Within r2SCAN meta-GGA, NbZrHf2N4 (space group I-4m2) is found to have an incompressibility of 283 GPa. Within PET-OMAD-S (machine-learned potential), akimotoite (MgSiO3) (pressurized to 3 GPa) (remark: without LO-TO splitting) is found to have a highest optical phonon frequency at Γ of 789 cm-1. Experimentally, MgSiO3 (R-3) at ambient pressure has a highest zone-centre phonon of 802 cm⁻¹ (powder, 293 K, Raman spectroscopy). 2H-ZnS was studied in r2SCAN0, where its computed lowest direct bandgap equals 4.620 eV. When ZnS (P63mc) is measured, the band gap is 3.91 eV (2H, 2 K, gap at Gamma). Within PET-OMAD-S (machine-learned potential), hcp Re (space group P63/mmc) (pressurized to 6 GPa) (remark: without LO-TO splitting) is found to have a highest optical phonon frequency at Γ of 159 cm-1. rock-salt BaS was studied in PET-OMAD-S (machine-learned potential), where its average volume per atom equals 31.9 Å³/atom. As measured, it has a volume of 32.58 Å³/atom (diffraction). Within DFT (PBE), CdMg2N2 (space group P-3m1) is found to have a me* of 0.10 mₑ. ZnBeS2 (space group P3m1) was studied in DFT (PBEsol), where its hole eff. mass (directional harmonic avg.) equals 0.547 mₑ, its G_VRH equals 44.38 GPa, its Young's modulus (Voigt–Reuss–Hill average) equals 113.5 GPa, its c11 equals 142.0 GPa and its c12 equals 56.79 GPa. Within rev-vdW-DF2, AlB2-type NbB2 (space group P6/mmm) (+0.5% strain applied along the [0001] axis) is found to have a DOS within ~0.2 eV of EF of 0.350 states/eV per atom, a mean Fermi velocity ⟨vF⟩ of 8.165 10⁵ m/s, an E(ε) − E(0) of 0.261 meV atom⁻¹ and a uniaxial stress (tension positive) of 1.605 GPa. Within r2SCAN meta-GGA, InBNP (space group P3m1) is found to have an a-axis lattice constant of 3.358 Å, a lattice parameter c of 5.687 Å, a ρ_calc of 5.100 g/cm^3 and an average nearest-neighbor distance of 1.821 Å. β-Mg3As2 (space group P-3m1) was studied in DFT (PBEsol), where its average volume per atom equals 21.0 Å³/atom. Experimentally, Mg3As2 (Pn-3m) has a volume of 22.70 Å³/atom (diffraction). Within HSE06@PBE, Bi2Mg2Ba (space group P-3m1) is found to have a computed lowest direct bandgap of 1.207 eV. fcc Ti ((111)-plane biaxial strain: +0.8%) was studied in DFT-LDA, where its DOS within ~0.2 eV of EF equals 1.690 states/eV per atom, its mean Fermi velocity ⟨vF⟩ equals 3.539 10⁵ m/s, its direction-averaged ωp equals 6.030 eV, its free-carrier plasma energy in the ab plane equals 6.055 eV, its free-carrier plasma energy in the c direction equals 5.981 eV and its ρ0λ averaged over transport directions equals 5.242 10⁻¹⁶ Ω m². Experimentally, unstrained Ti (P63/mmc) has a plasma energy of 2.52 eV (Drude fit by eye to infrared optical constants). Within r2SCAN meta-GGA, BN (space group F-43m) (at 6 GPa) is found to have a hole eff. mass (directional harmonic avg.) of 0.502 mₑ. AlGa2P2Sb (space group I-4m2) (using the Ga2AlP2As cell parameters) was studied in HSE06@PBE, where its computed energy band gap equals 1.29 eV. VTa3C2 (space group P3m1) was studied in RPBE, where its DOS within ~0.2 eV of EF equals 0.331 states/eV per atom. Within DFT (PBEsol), fluorite-type LuH2 (space group Fm-3m) (pressurized to 8 GPa) is found to have a DOS within ~0.2 eV of EF of 0.183 states/eV per atom, a mean Fermi velocity ⟨vF⟩ of 7.374 10⁵ m/s, a direction-averaged ωp of 5.317 eV and a ρ0λ averaged over transport directions of 13.10 10⁻¹⁶ Ω m².